Computed values

Calculations on RbPtO6Br [No. 149] (on the lattice of RbPtO6I) with r2SCAN+D3(BJ)-ATM yield an ε_s of 9.1. Calculations on ordered MgS0.8Te0.2 [No. 119] (+2% biaxial strain in the (001) plane) with SG4 yield an ε_s of 7.3. Calculations on ordered Mg0.75Zn0.25Se [No. 8] with GGA-PBEsol yield an ε_s of 8.1. With GGA-PBEsol, we obtain for YAgSe2 [No. 12] an ε_s of 15.3. Calculations on ordered CaS0.75Se0.25 [No. 123] with r²SCAN yield an ε_s of 11.1. With GGA-PBEsol, we obtain for Ba3Al3Ge2SbO14 [No. 150] (on the lattice of Ba3Ga3Ge2SbO14) an ε_s of 10.6. With r²SCAN, we obtain for beta-NaFeO2-type MgSiN2 (+1.6% biaxial strain in the (001) plane) an ε_s of 8.7. In experiments on unstrained MgSiN2 (Pna21), the static permittivity is 9.5 (powder). Calculations on Na2Mg2PAs [P4mm] with GGA-PBEsol (remark: doubtful) yield an ε_s of 17.7. Calculations on Ba2SeH2 [No. 164] with GGA-PBEsol yield an ε_s of 10.6. Calculations on CsCdTlCl6 [P312] (+0.75% biaxial strain in the (0001) plane) with r²SCAN yield an ε_s of 6.8. Calculations on MgCd2Se3 [No. 36] with GGA-PBEsol (remark: doubtful) yield an ε_s of 9.3. Calculations on gamma-TeO2 [P212121] (-3.6% uniaxial strain along [100], other dimensions held) with GGA-PBEsol yield an ε_s of 20.0. As measured, unstrained TeO2 (P41212) has a static permittivity of 23.4 (single crystal, 298 K).